ZrIn2Ga (I4/mmm), at 1.5 GPa by r2SCAN (remark: without LO-TO splitting) -> highest Γ-point phonon frequency 196 1/cm
ilmenite zinc tin trioxide, (0001)-plane biaxial strain: +3% by r2SCAN -> unit-cell parameter a 5.458 Å, c 13.71 Å, ρ_calc 6.537 g/cc, mean NN distance 2.056 Å, shortest Sn–X distance (X in the first shell) 2.070 Å, longest Sn bond length in the first coordination shell 2.133 Å [expt.: unstrained ZnSnO3 (R-3): a = 5.284, c = 14.091 Å (powder, X-ray diffraction)]